First-principles data

| Crystal | Symmetry | System | Theory | Remark | Result | experimental value |
|---|---|---|---|---|---|---|
| LiCu3Al4O8 | C2 | zinc-on-aluminum substitution (site 1 of 3), site fraction 1/8 | PBE+D3 | - | total spin moment per cell 1 Bohr magnetons; largest on-site spin moment 0.258 Bohr magnetons | - |
| Na4ZnHg3As4 | I-42m | - | r2SCAN meta-GGA | - | volume 23.0 Å3/atom | - |
| boron thiophosphate | I222 | neutral phosphorus antisite on the sulfur site, biaxial ε∥ = +2.4% on (001), 36 atoms/cell | PBEsol+D3(BJ) | - | total spin moment per cell 1 Bohr magnetons; largest on-site spin moment 0.261 Bohr magnetons | - |
| WMoS2Se2 | Pm | 2D slab, 2-layer | DFT-LDA | - | orientationally averaged effective hole mass (harmonic average) 1.206 mₑ | - |
| α-CdSO4 | Pmn21 | N substituting for O (site 3 of 3), 1 in 16 | r2SCAN meta-GGA | - | total spin moment per cell 1 Bohr magnetons; largest on-site spin moment 0.498 Bohr magnetons | - |
| TaNb2N3 | P-62m | neutral Ta vacancy, 36-atom cell | GGA-PBEsol | - | DOS within ~0.4 eV of EF 0.216 states/eV per atom | - |
| Pt2GeSi | Pmma | neutral Si vacancy, 32-atom cell | r2SCAN meta-GGA | - | DOS within ~0.4 eV of EF 0.183 states/eV per atom | - |
| SrAl2Si2 | P-3m1 | neutral strontium interstitial, 30-atom cell, chemical potentials of the pure elements | GGA-PBEsol | - | defect formation enthalpy ΔHf 1.69 eV | - |
| CoPt2NiAl4 | Amm2 | at a (001) biaxial strain of +1.5%, indices referred to the ordered structure's axes | GGA-PBE | doubtful: a missing or small moment may come from starting with too little spin, or none | DOS within ~0.4 eV of EF 0.497 states/eV per atom | - |
| WMoSi4 | - | (010)-cut slab, film thickness ca. 8 Å, Miller indices {001} in the underlying tetragonal lattice, Ge substitution at the outermost Si positions | LDA (VWN) | doubtful | DOS within ~0.2 eV of EF 0.552 states/eV per atom | - |
| In3PAsSb | Imm2 | (100) surface, film thickness 4.4 Å | HSE06 hybrid DFT | - | E_vac − E_VBM 5.15 eV | - |
| TiMoN | I41md | - | MACE-MPA-0 (machine-learned potential) | - | second-order elastic constant C44 100.3 GPa; Voigt-Reuss-Hill Poisson ratio ν_VRH 0.325; isotropic aggregate VP 7.069 km/s; transverse wave speed cT in a polycrystalline solid 3.598 km/s; Debye temperature ΘD from the average sound velocity 522.1 K | - |
| beta-TaNO | P21/c | (001) surface, 5.1 Å film | DFT-LDA | - | surface formation energy 1.97 J/m2 | - |
| GaAl4As5 | Imm2 | neutral As-on-Al antisite (site 2 of 2), 30-atom cell, from the pure elements | GGA-PBE | - | defect formation enthalpy ΔHf 2.16 eV | - |
| 2H-indium arsenide | - | - | GGA-PBE | - | volume 29.6 Å3/atom | InAs (F-43m): volume 27.79 Å³/atom (diffraction) |
| TiPt2S2Se4 | - | sheet | PET-OMat-S (machine-learned potential) | - | formation energy per atom -0.61 eV atom⁻¹ | - |
| α-lanthanum dicarbide | - | (110) surface, film thickness 8.3 Å | optB88-vdW | - | DOS within ~0.2 eV of EF 0.323 states/eV per atom | - |
| KF | Fm-3m | - | PBE+D3 | - | volume 19.6 Å3/atom | volume 19.11 Å³/atom (diffraction) |
| In2Ga2As3Sb | Pm | neutral arsenic antisite on the gallium site (next to 4 As), 32-atom cell, chemical potentials of the pure elements | r2SCAN meta-GGA | - | defect formation enthalpy ΔHf 1.90 eV | - |
| C1b NiMnSb | - | - | AM05 | - | DOS within ~0.4 eV of EF 0.298 states/eV per atom; largest on-site spin moment 3.604 Bohr magnetons | ordered moment 3.85 μB (for Mn, XMCD sum rules) |
| AlCu | C2/m | (100) surface, 7.6 Å film | r²SCAN+D3(BJ) | - | work function 4.60 eV | - |
| Fe2PtNi9 | P4/mmm | - | MACE-MPA-0 (machine-learned potential) | - | formation energy per atom -0.08 eV atom⁻¹ | - |
| TiNbAlC | P-6m2 | (11-20) surface, 6.2 Å film | MACE-MPA-0 (machine-learned potential) | - | surface formation energy 2.34 J/m2 | - |
| Sc4Au4Sn3Ge | P-43m | - | AM05 | - | calculated E_gap 0.17 eV | - |